First-principles data

We ran DFT (PBEsol) on ScNiC2 (Amm2) (remark: without LO-TO splitting) and found that its highest optical phonon frequency at Γ is 1383 cm⁻¹.
We ran r2SCAN+D3(BJ) on GaCl3 (P-1) (at 3 GPa) (remark: doubtful; without LO-TO splitting) and found that its highest optical phonon frequency at Γ is 455 cm⁻¹.
When Sn2F3Br (Cmcm) is calculated with rVV10 (remark: without LO-TO splitting), the highest optical phonon frequency at Γ is 395 cm⁻¹.
When NaCaCoH6 (F-43m) is calculated with DFT (r2SCAN) (remark: without LO-TO splitting), the highest optical phonon frequency at Γ is 1878 cm⁻¹.
When Mg5ZnS2Te4 (P3m1) (+2.4% biaxial strain in the (0001) plane) is calculated with DFT (PBEsol) (remark: without LO-TO splitting), the highest optical phonon frequency at Γ is 361 cm⁻¹.
When Mg5TiGa2 (C222) is calculated with MACE-MPA-0 (machine-learned potential) (remark: without LO-TO splitting), the highest optical phonon frequency at Γ is 272 cm⁻¹.
We ran BLYP+U on BeZn2Se3 (Imm2) (remark: without LO-TO splitting) and found that its highest optical phonon frequency at Γ is 443 cm⁻¹. In experiments on BeZn2Se3 (alloy, F-43m), the highest zone-centre phonon is 466 cm⁻¹ (Raman backscattering).
We ran DFT (r2SCAN) on In3GaP3Bi (Cm) (remark: without LO-TO splitting) and found that its highest optical phonon frequency at Γ is 336 cm⁻¹.
We ran DFT (PBEsol) on CaBiPO6 (P312) (remark: without LO-TO splitting) and found that its highest optical phonon frequency at Γ is 699 cm⁻¹.
When ordered Sn0.6Si0.3Ge0.1 (R3m) is calculated with MACE-MPA-0 (machine-learned potential) (remark: without LO-TO splitting), the highest optical phonon frequency at Γ is 300 cm⁻¹.
When LuSbSe (I4/mmm) is calculated with HISS (remark: without LO-TO splitting), the highest optical phonon frequency at Γ is 175 cm⁻¹.
We ran N12 on Ni2ZnGe (P4/mmm) (remark: without LO-TO splitting) and found that its highest optical phonon frequency at Γ is 252 cm⁻¹.